Simulation summary

chalcopyrite CdSiAs2, applied [110]–[001] shear of +1.5% by HSE06 => average nearest-neighbor distance 2.434 Å, minimum first-shell distance around Cd 2.648 Å, largest Cd–ligand distance in the first coordination shell 2.654 Å
Cs2MgH4 (space group I4/mmm), -0.8% uniaxial strain along [100] by HSE06 => mean atomic volume 19.7 Å³/atom [lab value: unstrained Cs2MgH4 (Pnma): volume 23.59 Å³/atom (diffraction)]
Mg3TiAg4 (space group P4/mmm, #123), lattice parameters set to Mg3ScAg4 values by r2SCAN => phonon-limited basal-plane resistivity at 300 K 23.82 micro-ohm cm, phonon-limited resistivity along the c axis at 300 K 19.16 micro-ohm cm, electron-phonon coupling constant λ 0.304, electronic mean free path ℓ at 300 K 7.049 nm
Fe4Pd5 (space group I4/mmm, #139) by MACE-MPA-0 (machine-learned potential) => frequency of the lowest Γ-point optical mode (negative values denote imaginary frequencies) 75.47 cm^-1
Mg2Sc2MoWO8 (space group C2/m, #12), external pressure of 5 GPa by PET-OMat-S (machine-learned potential) (remark: not the ground state; doubtful: it relaxed to a cell whose proportions differ from the given one's by over 8%; without LO-TO splitting) => top zone-centre optical mode 618 cm^-1
Rb3K2AgO2Te (space group P-4m2, #115) by HSE06 => calculated band gap 2.51 eV
Hf4FeNi (space group P4/mmm, #123) by HSE12 => mean atomic volume 17.8 Å³/atom
MnFeAgAl3 (space group I4/mmm, #139) by PBEsol+SOC => mean density of states in a window of roughly ±0.4 eV centred on EF 0.717 states/eV per atom, largest single-site spin moment (m_max) 1.870 μB, largest single-atom μ_orb (magnitude) 0.034 μB
L12 Ni3Ge (space group Pm-3m, #221), [111] axis strained uniaxially by -0.8% by PET-OMat-S (machine-learned potential) => mean atomic volume 11.3 Å³/atom
B2 AuMg (space group Pm-3m, #221) by EAM (force field) (remark: without LO-TO splitting) => top zone-centre optical mode 255 cm^-1
Si5C (space group P3m1, #156) by PET-OMAD-S (machine-learned potential) => mean atomic volume 16.5 Å³/atom
SrGa2O4 (space group Fd-3m, #227) by PBEsol => calculated band gap 2.09 eV [lab value: SrGa2O4 (phase not stated): optical gap 4.7 eV (optical absorption)]
In2Ga3AlSb6 (space group P3m1) by PBEsol => calculated band gap 0.00 eV
Zn4SeTe3 (space group P4/mmm, #123) by LDA => mean atomic volume 20.8 Å³/atom
Y2AlSi2 (space group Immm, #71), -1% biaxial strain parallel to (001) by r2SCAN => frequency of the lowest Γ-point optical mode (negative values denote imaginary frequencies) 149.1 cm^-1
KNaTeBr6 (space group P312, #149) by PET-OMat-S (machine-learned potential) => C44 3.57 GPa, Poisson's ratio (Voigt–Reuss–Hill average) 0.330, longitudinal wave speed cL in a polycrystal 2.015 km/s, vt (polycrystal) 1.014 km/s, Debye temperature derived from elastic moduli 99.90 K
GaAl2B2Sb5 (space group R3m, #160), [0001] axis strained uniaxially by -1% by r²SCAN0 => calculated direct band gap 0.995 eV, E_strain 1.134 meV per atom, uniaxial tensile stress (negative in compression) -1.530 GPa
PbHfO3 (space group R3m, #160), external pressure of 5 GPa by optB88-vdW => calculated direct band gap 2.798 eV [lab value: PbHfO3 (perovskite, Pbam) at ambient pressure: band gap 3.4 eV (optical measurement)]
B19 TiPt by PBEsol => formation enthalpy -0.95 eV atom⁻¹
Mg2Cd2Zn2Te5Se (space group C2, #5) by HSE06 => longitudinal wave speed cL in a polycrystal 3.636 km/s, vt (polycrystal) 1.854 km/s, Debye temperature derived from elastic moduli 196.0 K
In2Al2N3As (space group Pmm2), on the lattice of Ga2Al2N3As by HSE06 => frequency of the lowest Γ-point optical mode (negative values denote imaginary frequencies) 46.33 cm^-1
Hf2GeN4 (space group P-3m1) by PBEsol (remark: without LO-TO splitting) => top zone-centre optical mode 951 cm^-1
TaGe2 (space group P6222), at 10 GPa by r2SCAN => frequency of the lowest Γ-point optical mode (negative values denote imaginary frequencies) 84.66 cm^-1
InGaAl2P3As (space group Cm) by PBEsol => mean atomic volume 22.1 Å³/atom